DFT results

Crystal, Space group, System, experiment, Method, Result
Mg2TiIr3, Cmmm, (010) surface, -, r2SCAN, CH4 adsorption energy ΔE_ads in the molecular state from r2SCAN -0.09 eV
CaIrSi2, Cmcm, (110) surface, -, r2SCAN, surface energy γ 1.2 J/m^2
La3CuSiS7, P63, (10-10) surface, -, r²SCAN+rVV10, ionization potential 5.6 eV
orthorhombic SrPbO3, Pnma, -, volume = 14.54 Å³/atom (diffraction), r2SCAN, average volume per atom 15 Å³/atom
sulvanite copper niobium sulfide, -, -, -, HSE06+D3, net magnetic moment μ 0.0 Bohr magnetons per atom
Ho5InTe4, I4/m, "neutral Te vacancy, Te-rich", -, r²SCAN+rVV10, defect formation enthalpy ΔH_f 4.3 eV
(0001) Gd1 La2 O3 surface, "P-3m1, No. 164", -, -, r²SCAN+rVV10, surface energy γ 1.2 J/m^2
Bi1 La1 O3, "R3c, No. 161", S interstitial, -, "the study of a defect (r²SCAN, against HSE06's band edges)", "E_form (mid-gap Fermi level, growth conditions favoring the defect) 2.41 eV; ΔE_f of the interstitial (E_F at mid-gap, μ of the pure element) 1.15 eV"
Al5 Ba2 Ca3 Si5, "P-6m2, No. 187", -, -, r2SCAN, shear modulus G 42 GPa; E 100 GPa
(12-30) Nb3 Te4 surface, "P6_3/m, No. 176", -, -, r²SCAN+rVV10, surface energy γ 0.8 J/m^2
C4 Zr5, "R-3m, No. 166", dilute Sb impurity, -, r2SCAN, dilute heat of solution of Sb 1.76 eV; solution energy of Sb referenced to its chemical potential at saturation 3.71 eV; volume change per Sb solute atom 18.4 Å3
Ba1 Cu1 La1 Te3, "Cmcm, No. 63", -, -, "the study of doping limits (r²SCAN+rVV10, against HSE06's band edges)", "upper limit of the Fermi level under n-type doping, measured down from the CBM 0.26 eV; p-type Fermi-level pinning energy above the valence-band maximum 0.20 eV"